Computed values

DFT (r2SCAN) run on antiperovskite Fe₃GaC, spins alternating (111) planes finished: volume = 11.3 Å³ per atom
DFT (r2SCAN) run on tungsten trisulfide (WS₃) in Pm3̄m, No. 221, +1.5% biaxial strain in the (001) plane finished: volume = 26.0 Å³ per atom
DFT (r2SCAN) run on ordered NaI₀.₅Br₀.₅ in P4/mmm, No. 123 finished: volume = 30.3 Å³ per atom
DFT (PBE) run on NiWNb2Mo4 in P4/mmm finished: volume = 15.9 Å³ per atom
SevenNet-0 (machine-learned potential) run on 3R-copper indium oxide finished: volume = 14.2 Å³ per atom [measured: volume = 13.60 Å³/atom (diffraction)]
DFT (LDA) run on CuBiSbCl in P3m1, No. 156 finished: volume = 28.4 Å³ per atom
SevenNet-l3i5 (machine-learned potential) run on Fe₅Co₂Pt₂Ni in P4/mmm, No. 123, -2% uniaxial strain along [110] (remark: doubtful: it relaxed to a cell whose proportions differ from the given one's by over 8%) finished: volume = 12.2 Å³ per atom
MACE-MPA-0 (machine-learned potential) run on SrCd2Sb2 in P-3m1 finished: volume = 31.4 Å³ per atom [measured: volume = 30.04 Å³/atom (diffraction)]
DFT (r2SCAN) run on Pb₃WS₆ in Fm3̄m, No. 225 finished: volume = 25.8 Å³ per atom
RPBE run on magnesium germanium nitride (MgGeN₂) in P2₁/c, No. 14, -1% biaxial strain in the (010) plane finished: volume = 13.0 Å³ per atom
PBE+U run on KCo₂SnF₉ in C2/c, No. 15 finished: volume = 14.3 Å³ per atom
RPBE run on OsTcO₆ in P4/mmm, No. 123, at 8 GPa finished: volume = 13.1 Å³ per atom